Simulation summary

Crystal & Space group & System & Theory & Remark & Result & lab value \\
\hline
strontium hafnium ruthenium oxide Sr₃HfRuO₇ & I4mm, no. 107 & (001) plane strained biaxially by -0.8% & DFT (PBE) & - & strain normal to the (001) plane 0.546 % & - \\
hafnium platinum selenide HfPtSe₄ & P2₁/m, no. 11 & - & rev-vdW-DF2 & doubtful & electron effective mass 0.78 m_e & - \\
ordered Ge₀.₅Si₀.₅ZrO₄ & Cmm2, no. 35 & - & DFT (PBE) & - & formation energy -2.64 eV/atom & - \\
Al2AsSb & R3m & - & DFT-LDA & without LO-TO splitting & highest zone-center phonon 362 cm-1 & - \\
ordered MnSe₀.₅Te₀.₅ & P6̄m2, no. 187 & (112̄0) plane strained biaxially by +1% & DFT (PBE) & - & strain normal to the (11-20) plane -0.876 % & - \\
strontium zirconium tin oxide Sr₃ZrSn₂O₉ & Cmmm, no. 65 & - & rigid-ion Morse (force field) & - & shear modulus (Hill average) 95.04 GPa; Young's modulus (Hill average) 238.8 GPa & - \\
ordered Hf₀.₅Zr₀.₅C & P4/mmm, no. 123 & -1.2% uniaxial strain parallel to [001] & PET-MAD-S 1.6 (machine-learned potential) & - & volume 12.7 Å³/atom & - \\
ordered ZnSe₀.₄Te₀.₆ & Cm, no. 8 & - & HSE06@PBE & - & theoretical smallest direct gap 1.709 eV & - \\
Sr₂Zr₂O₃Se₃ & Pmmm, no. 47 & - & DFT (PBE) & - & density 4.915 g/cm³; mean distance to the nearest neighbour 2.478 Å; lattice constant a 4.949 Å; lattice constant b 5.392 Å; lattice constant c 8.135 Å; mean distance from the Se site to its 2 nearest neighbours 2.622 Å & - \\
Mn₂Nb₄Si₃Ge₂ & Ibam, no. 72 & - & DFT (PBE) & - & magnetic moment 0.00 μB/atom & - \\
Bi₃Sb₂Te₅ & R3̄m, no. 166 & -1% uniaxial strain parallel to [0001] & PET-OMAD-S (machine-learned potential) & - & volume 30.9 Å³/atom & - \\
cesium silver oxide CsAg₃O₂ & P3̄m1, no. 164 & (0001) plane strained biaxially by -1.6% & DFT (PBE) & - & strain normal to the (0001) plane 1.487 % & - \\
cubic V₄GaS₈ & - & +1.2% uniaxial strain parallel to [001] & DFT-LDA & - & largest spin moment on one atom 1.203 μB & unstrained V4GaS8 (rhombohedral lacunar spinel, R3m): ordered moment = 0.22 μB (for V, 1.5 K, powder neutron diffraction) \\
tetragonal LaOCl & P4/nmm, no. 129 & (001) plane strained biaxially by -1.5% & DFT (PBEsol) & - & energy relative to the unstrained cell 3.723 meV/atom; mean in-plane stress, positive in tension -2.094 GPa & - \\
Sc2AgSn & F-43m & - & DFT (PBE) & - & lowest optical phonon at the zone centre (negative if imaginary) 72.23 cm⁻¹ & - \\
KLaHfRuO₆ & F4̄3m, no. 216 & - & WC & - & magnetic moment 0.19 μB/atom & - \\
silver indium tin antimonide Ag₅InSnSb & Pmm2, no. 25 & (001) plane strained biaxially by -3% & DFT (PBEsol) & - & density of states within about 0.2 eV of the Fermi level 0.312 states/eV per atom; energy relative to the unstrained cell 5.598 meV/atom; mean in-plane stress, positive in tension -0.977 GPa & - \\
zinc-blende GaAs & F-43m & +2.4% biaxial strain in the (110) plane & GFN1-xTB (tight binding) & - & volume 24.9 Å³/atom & unstrained GaAs (F-43m): volume = 22.59 Å³/atom (diffraction) \\
YScIn2N4 & Pmmm & - & DFT (PBE) & - & theoretical band gap 0.00 eV & - \\
gadolinium iron gallium germanide Gd₄FeGa₆Ge₆ & Im3̄m, no. 229 & - & PBE+U & - & lattice constant a 8.669 Å & - \\
molybdenum sulfide MoS₃ & - & 2D slab, -0.75% uniaxial strain along the shortest lattice vector & DFT (PBE) & doubtful: the cells may differ in a second way, such as a distortion that only some of them made, so their differences needn't come from the stated change & ionization potential 6.56 eV & - \\
Zr2GeSiS2 & P-4m2 & +1.6% biaxial strain in the (001) plane & DFT (PBEsol) & - & lattice constant a 3.617 Å; lattice constant c 7.923 Å; density 5.564 g/cm³; mean distance to the nearest neighbour 2.644 Å; shortest distance from Ge to its first shell of neighbours 2.558 Å; longest distance from Ge to its first shell of neighbours 2.830 Å & - \\
Sn2SeS & - & sheet, on the lattice of Ge2SeS & rev-vdW-DF2 & - & ionization potential 4.34 eV & - \\
hafnium molybdenum silicide HfMoSi & Pnma, no. 62 & - & LAK & - & density of states within about 0.4 eV of the Fermi level 0.374 states/eV per atom & - \\